First-principles data

- (110) ordered Sc$_{0.5}$Ga$_{0.5}$N surface (Pmc2$_{1}$): HSE06, with the vacuum from r²SCAN ionisation energy by HSE06 5.27 eV, electron affinity by HSE06 1.61 eV
- half-Heusler TiIrAs (F-43m), (111) surface: HSE06, with the vacuum from r²SCAN+rVV10 ionisation energy by HSE06 4.89 eV, electron affinity by HSE06 3.27 eV
- scandium oxysulfide (Sc$_{2}$O$_{2}$S) (P$\bar{3}$m1), (01$\bar{1}$1)-oriented surface: HSE06, with the vacuum from r²SCAN ionisation energy by HSE06 6.03 eV, electron affinity by HSE06 2.83 eV
- indium oxychloride (InOCl) (Pmmn), (001)-oriented surface, against: CdTe: HSE06, with the vacuum from r²SCAN+rVV10 ionisation energy by HSE06 8.75 eV, electron affinity by HSE06 4.80 eV
- (0001) Cs$_{2}$Ba$_{2}$Mg$_{3}$(CO$_{3}$)$_{6}$ surface (R$\bar{3}$): HSE06, with the vacuum from r²SCAN+rVV10 ionisation energy by HSE06 3.37 eV, electron affinity by HSE06 at the most stable face -2.14 eV
- copper aluminum disulfide (CuAlS$_{2}$) (Pmc2$_{1}$), (010)-oriented surface: HSE06, with the vacuum from r²SCAN+rVV10 ionisation energy by HSE06 5.81 eV, electron affinity by HSE06 at the most stable face 2.84 eV
- (001) CsLiS surface (P4/nmm): HSE06, with the vacuum from r²SCAN+rVV10 ionisation energy by HSE06 2.52 eV, electron affinity by HSE06 -0.93 eV
- NaCaSb3O9 (R-3), (0001) surface: HSE06, with the vacuum from r²SCAN ionisation energy by HSE06 6.41 eV, electron affinity by HSE06 1.65 eV
- (11$\bar{2}$0) MgGa$_{2}$GeO$_{6}$ surface (R3), against: GaAs: HSE06, with the vacuum from r²SCAN+rVV10 ionisation energy by HSE06 9.14 eV, electron affinity by HSE06 4.25 eV
- (0001) CsSbO$_{3}$ surface (R$\bar{3}$): HSE06, with the vacuum from r²SCAN+rVV10 ionisation energy by HSE06 4.58 eV, electron affinity by HSE06 0.19 eV
- Th3O4NF (P3m1), (11-20) surface: HSE06, with the vacuum from r²SCAN ionisation energy by HSE06 4.42 eV, electron affinity by HSE06 -0.02 eV
- lithium bismuthate (LiBiO$_{3}$) (R$\bar{3}$), (0001)-oriented surface: HSE06, with the vacuum from r²SCAN+rVV10 ionisation energy by HSE06 8.18 eV, electron affinity by HSE06 at the most stable face 5.51 eV
- (20$\bar{1}$) monoclinic silicon arsenide surface: HSE06, with the vacuum from r²SCAN+rVV10 ionisation energy by HSE06 4.94 eV, electron affinity by HSE06 at the most stable face 3.78 eV
- zinc telluride (ZnTe) (F$\bar{4}$3m), (110)-oriented surface: HSE06, with the vacuum from r²SCAN+rVV10 ionisation energy by HSE06 5.59 eV, electron affinity by HSE06 at the most stable face 3.17 eV [observed: ionisation energy 5.75 eV ((110) face); ZnTe (F-43m): electron affinity 3.5 eV (approximate value)]
- (001) tetragonal copper(I) iodide surface: HSE06, with the vacuum from r²SCAN+rVV10 ionisation energy by HSE06 5.45 eV, electron affinity by HSE06 2.53 eV [observed: CuI (F-43m): ionisation energy 6 eV (photoemission threshold), electron affinity 3 eV]
- (01$\bar{1}$2) ordered In$_{0.5}$Al$_{0.5}$F$_{3}$ surface (R$\bar{3}$), against: InP: HSE06, with the vacuum from r²SCAN ionisation energy by HSE06 12.48 eV, electron affinity by HSE06 4.74 eV
- (001) stannite-type Cu$_{2}$CdSnTe$_{4}$ surface: HSE06, with the vacuum from r²SCAN+rVV10 ionisation energy by HSE06 5.00 eV, electron affinity by HSE06 at the most stable face 4.13 eV
- (110) InGaTeO$_{6}$ surface (P4$_{2}$nm): HSE06, with the vacuum from r²SCAN+rVV10 ionisation energy by HSE06 9.09 eV, electron affinity by HSE06 at the most stable face 6.13 eV
- Na2SnCl6 (R-3), (0001) surface, against: GaAs: HSE06, with the vacuum from r²SCAN+rVV10 ionisation energy by HSE06 8.93 eV, electron affinity by HSE06 4.45 eV